According to r2SCAN, ordered Cd0.5Mg0.5S0.5Te0.5 (space group Pmm2) has a lattice parameter c of 6.063 angstrom, a D_calc of 4.266 g/cm³, a mean nearest-neighbour (NN) spacing of 2.588 angstrom, a min. S–1NN distance of 2.494 angstrom and a largest S–ligand distance in the first coordination shell of 2.600 angstrom.
According to r2SCAN, CdMgS3Zn (space group R3m) (+2% axial strain in the [11-20] direction) has a lattice parameter c of 29.33 angstrom, a D_calc of 3.645 g/cm³, a mean nearest-neighbour (NN) spacing of 2.411 angstrom, a min. Cd–1NN distance of 2.512 angstrom, a largest Cd–ligand distance in the first coordination shell of 2.541 angstrom and an average Poisson strain of -0.673 %.
According to HSE06+D3, O (oxygen) (space group P42/mnm) (external pressure of 3 GPa) has a lattice parameter c of 3.258 angstrom and a D_calc of 1.865 g/cm³. As measured, O2 (solid, Pm-3n) at ambient pressure has a density of 1370 kg/m³ (54.36 K, at the triple point).
At the r2SCAN+D3(BJ) level, In2SeS (space group Cm) (+1% uniaxial strain along [010]) (remark: doubtful: two programs disagree under rev-vdW-DF2) shows a lattice parameter c of 4.592 angstrom and a largest Se–ligand distance in the first coordination shell of 2.683 angstrom.
At the r2SCAN level, ordered In0.25Al0.75Sb (space group I-42m) (+2% isotropic strain within the (100) plane) shows a lattice parameter c of 12.78 angstrom, a D_calc of 4.519 g/cm³, a mean nearest-neighbour (NN) spacing of 2.711 angstrom, a min. In–1NN distance of 2.839 angstrom, a largest In–ligand distance in the first coordination shell of 2.839 angstrom and a strain perpendicular to the (100) plane of -1.967 %.
According to r2SCAN, CGaMo2 MAX phase (space group P63/mmc) (+1% axial strain in the [1-100] direction) has a lattice parameter c of 13.02 angstrom, a D_calc of 8.548 g/cm³, a mean nearest-neighbour (NN) spacing of 2.272 angstrom, a min. C–1NN distance of 2.113 angstrom, a largest C–ligand distance in the first coordination shell of 2.122 angstrom and an average Poisson strain of -0.274 %. Experiment gives unstrained CGaMo2 (P63/mmc) a = 3.01, c = 13.18 Å (powder) and a density of 8.79 g/cm³ (theoretical density from lattice parameters).
At the r2SCAN level, Co4GeMn3 (space group I4/mmm) (-0.8% isotropic strain within the (100) plane) shows a lattice parameter c of 11.30 angstrom, a D_calc of 8.645 g/cm³, a mean nearest-neighbour (NN) spacing of 2.439 angstrom, a min. Co–1NN distance of 2.432 angstrom, a largest Co–ligand distance in the first coordination shell of 2.468 angstrom and a strain perpendicular to the (100) plane of 0.494 %.
At the r2SCAN level, Au2CuSn (space group R3m) (-0.5% isotropic strain within the (10-10) plane) shows a lattice parameter c of 14.04 angstrom, a D_calc of 12.67 g/cm³, a mean nearest-neighbour (NN) spacing of 2.629 angstrom, a min. Cu–1NN distance of 2.610 angstrom, a largest Cu–ligand distance in the first coordination shell of 2.677 angstrom and a strain perpendicular to the (10-10) plane of 0.768 %.
At the r2SCAN level, ordered Hg0.8Zn0.2S (space group I-4m2) (+0.5% axial strain in the [100] direction) shows a lattice parameter c of 29.34 angstrom, a D_calc of 6.928 g/cm³, a mean nearest-neighbour (NN) spacing of 2.503 angstrom, a min. Hg–1NN distance of 2.558 angstrom, a largest Hg–ligand distance in the first coordination shell of 2.562 angstrom and an average Poisson strain of -0.177 %.
According to r2SCAN+rVV10, In2S2Te (space group R3m) (remark: doubtful: two programs disagree under rVV10) has a lattice parameter c of 28.53 angstrom.
According to r2SCAN, PbSn (space group R-3m) (-1% uniaxial strain along [1-100]) has a lattice parameter c of 46.93 angstrom, a D_calc of 7.015 g/cm³, a mean nearest-neighbour (NN) spacing of 2.902 angstrom, a min. Sn–1NN distance of 2.843 angstrom, a largest Sn–ligand distance in the first coordination shell of 2.930 angstrom and an average Poisson strain of 0.307 %.
According to HSE06, SrLu2S2H4 (space group I4/mmm) (-0.5% uniaxial strain along [100]) has a lattice parameter c of 18.87 angstrom, a D_calc of 6.395 g/cm³, a mean nearest-neighbour (NN) spacing of 2.439 angstrom, a min. Sr–1NN distance of 2.401 angstrom, a largest Sr–ligand distance in the first coordination shell of 2.408 angstrom and an average Poisson strain of 0.108 %.
At the r2SCAN level, GeSi8C (space group R3m) (+1% biaxial strain in the (10-10) plane) shows a lattice parameter c of 46.39 angstrom, a D_calc of 2.748 g/cm³, a mean nearest-neighbour (NN) spacing of 2.227 angstrom, a min. Si–1NN distance of 1.921 angstrom, a largest Si–ligand distance in the first coordination shell of 2.410 angstrom and a strain perpendicular to the (10-10) plane of -0.580 %.
At the r2SCAN level, LuOPZn (space group R-3m) (-1.6% axial strain in the [1-100] direction) shows a lattice parameter c of 29.95 angstrom, a D_calc of 7.639 g/cm³, a mean nearest-neighbour (NN) spacing of 2.266 angstrom, a min. P–1NN distance of 2.330 angstrom, a largest P–ligand distance in the first coordination shell of 2.549 angstrom and an average Poisson strain of 0.434 %.
According to r2SCAN, AuIn2Zn (space group P63/mmc) (remark: doubtful) has a lattice parameter c of 10.59 angstrom.
According to r2SCAN, NiSi4Ti (space group P4/mmm) (-0.8% isotropic strain within the (100) plane) has a lattice parameter c of 6.849 angstrom, a D_calc of 4.204 g/cm³, a mean nearest-neighbour (NN) spacing of 2.377 angstrom, a min. Ni–1NN distance of 2.328 angstrom, a largest Ni–ligand distance in the first coordination shell of 2.334 angstrom and a strain perpendicular to the (100) plane of 0.545 %.
At the r2SCAN level, AsAuLi2 (space group Cmcm) (remark: doubtful: two programs disagree under PBEsol) shows a lattice parameter c of 5.599 angstrom.
According to HSE06, ordered ZnSe0.8Te0.2 (space group I-4m2) (-2% isotropic strain within the (100) plane) has a lattice parameter c of 28.31 angstrom, a D_calc of 5.404 g/cm³, a mean nearest-neighbour (NN) spacing of 2.468 angstrom, a min. Te–1NN distance of 2.589 angstrom, a largest Te–ligand distance in the first coordination shell of 2.601 angstrom and a strain perpendicular to the (100) plane of 1.530 %.
At the HSE06 level, Ba2LaNbO6 (space group I4/m) (-0.8% axial strain in the [100] direction) shows a lattice parameter c of 8.741 angstrom, a D_calc of 6.258 g/cm³, a mean nearest-neighbour (NN) spacing of 2.183 angstrom, a min. La–1NN distance of 2.372 angstrom, a largest La–ligand distance in the first coordination shell of 2.382 angstrom and an average Poisson strain of 0.249 %.
According to r2SCAN, Ag2CaMgZn (space group F222) (remark: doubtful: two programs disagree under PBEsol) has a lattice parameter c of 12.47 angstrom.
According to r2SCAN, AgF6InRb (space group C2) (remark: doubtful: two programs disagree under PBEsol) has a lattice parameter c of 5.933 angstrom.
At the r2SCAN level, As2Ga5N3 (space group R3m) (-1% isotropic strain within the (10-10) plane) shows a lattice parameter c of 43.33 angstrom, a D_calc of 5.882 g/cm³, a mean nearest-neighbour (NN) spacing of 2.058 angstrom, a min. N–1NN distance of 1.921 angstrom, a largest N–ligand distance in the first coordination shell of 2.107 angstrom and a strain perpendicular to the (10-10) plane of 0.676 %.
According to r2SCAN+rVV10, 2H-VTe2 (space group P63/mmc) (remark: doubtful) has a lattice parameter c of 13.54 angstrom.
At the r2SCAN level, tetragonal lead titanate (space group P4mm) (+3% isotropic strain within the (110) plane) (remark: doubtful: two programs disagree under PBEsol) shows a lattice parameter c of 4.487 angstrom. Measurements on unstrained PbTiO3 (tetragonal perovskite, P4mm) find a = 3.902, c = 4.156 Å (single crystal, 298 K, neutron diffraction).